First-principles data

SevenNet-l3i5 (machine-learned potential) run on As₂O₈PbTi (space group C2/m), +1.5% biaxial strain in the (010) plane finished: strain energy = 1.825 meV/atom, mean in-plane normal stress in the tension-positive convention = 1.302 GPa
vdW-DF-cx run on CuGaMg₄ (space group I422), +0.8% biaxial strain in the (110) plane finished: cell volume per atom = 19 Å^3/atom
DD-RSH-CAM run on C5H5Br2N (space group Pca21), at 1.5 GPa finished: theoretical energy band gap = 5.0 eV
PET-OMat-S (machine-learned potential) run on FeMn₂Pb₃ (space group Cmmm) finished: Hill shear modulus = 29.69 GPa, VRH-averaged elastic modulus E = 66.70 GPa, ν (Hill average) = 0.123, aggregate compressional wave velocity V_P = 2.542 km s⁻¹, transverse acoustic velocity v_T in polycrystalline form = 1.666 km s⁻¹, elastic Debye temperature θ_D = 199.0 K
SevenNet-l3i5+D3(BJ) (machine-learned potential) run on CO2 (space group Pa-3), at 1 GPa (remark: without LO-TO splitting) finished: highest-frequency Γ mode without LO–TO splitting = 2365 cm-1 [measured: CO2 (alpha-CO2 (cubic), Pa-3): highest zone-centre phonon = 2344 cm⁻¹ (film, 65 K, infrared transmission spectroscopy)]
optB88-vdW run on Co₆Ge₆Ti (space group P6/mmm), -0.75% uniaxial strain along [0001] finished: density of electronic states g(E) within roughly 0.4 eV on either side of the Fermi level = 0.747 states/eV per atom
DFT (r2SCAN) run on AlAsGa₆P₆ (space group R3m) finished: formation energy = -0.5 eV per atom
PET-OMat-S (machine-learned potential) run on La₂Ni₉Y (space group R3̄m), +1.12% shear strain between [0001] and [1-100] finished: strain energy = 0.256 meV/atom, τ_shear = 0.493 GPa
PBEsol+DMFT run on Mo₂Se₈Zr (space group C2/m) finished: maximum dynamically screened moment of a d shell in the paramagnetic state = 0.133 μB, largest instantaneous d-shell moment m_inst = 1.770 μB, mass enhancement m*/m = 1.067
r2SCAN+D3(BJ) run on ReMo3SSe7 (space group Pm) finished: cell volume per atom = 20 Å^3/atom
PET-MAD-S 1.6 (machine-learned potential) run on Rh5Sn3 (space group Cmmm) (remark: without LO-TO splitting) finished: highest-frequency Γ mode without LO–TO splitting = 245 cm-1
vdW-DF2 run on AgMn₂Ta₃ (space group P4/mmm), on the lattice of Hf3Mn2Ag finished: density of electronic states g(E) within roughly 0.2 eV on either side of the Fermi level = 0.860 states/eV per atom
DFT-PBEsol run on Cu₃Hf₂Pt₃ (space group Pmmm), at 1.5 GPa finished: cell volume per atom = 15 Å^3/atom
DFT (r2SCAN) run on Ti4InSiC2 (space group P-6m2) finished: elastic modulus C33 = 299.4 GPa, elastic modulus C44 = 115.5 GPa, ν (Hill average) = 0.199, aggregate compressional wave velocity V_P = 7.576 km s⁻¹, transverse acoustic velocity v_T in polycrystalline form = 4.643 km s⁻¹, elastic Debye temperature θ_D = 634.1 K
DFT (LDA) run on NSnTi₃ (space group Cmcm) finished: cell volume per atom = 14 Å^3/atom
DFT (r2SCAN) run on AlCu₃Nb (space group Cmcm) finished: cell volume per atom = 13 Å^3/atom
PBEsol+DMFT run on S₅Te₃V₃Zr (space group P3m1), on the lattice of ZrMo3S5Te3 finished: theoretical energy band gap = 0.0 eV
MACE-MPA-0 (machine-learned potential) run on ordered PbS₀.₂Te₀.₈ (space group Imm2) finished: cell volume per atom = 34 Å^3/atom
PET-OMat-S (machine-learned potential) run on CdCoCsH₆ (space group P312) finished: formation energy = -0.1 eV per atom
WC run on GeMn₅ (space group R32) (remark: not the ground state) finished: density of electronic states g(E) within roughly 0.2 eV on either side of the Fermi level = 1.428 states/eV per atom, DOS spin polarization near E_F = 17.95 %, largest local magnetic moment (spin contribution) = 0.676 μB
r2SCAN+rVV10 run on ClCrS (space group Pmmn), +1% biaxial strain in the (001) plane (remark: doubtful) finished: CBM effective mass = 0.45 m_0
PET-MAD-S 1.6 (machine-learned potential) run on Hg4SrAs2 (space group R-3m) finished: cell volume per atom = 25 Å^3/atom
WC run on HfRh (space group P4/mmm), on the lattice of NbRh finished: density of electronic states g(E) within roughly 0.2 eV on either side of the Fermi level = 0.850 states/eV per atom, average Fermi velocity = 6.151 10⁵ m/s
rVV10 run on C₃₆H₂₂Br₃N₁₀ (space group P1̄) (remark: doubtful) finished: minimum optical phonon frequency ω_min at the Γ point (imaginary modes negative) = 28.09 cm-1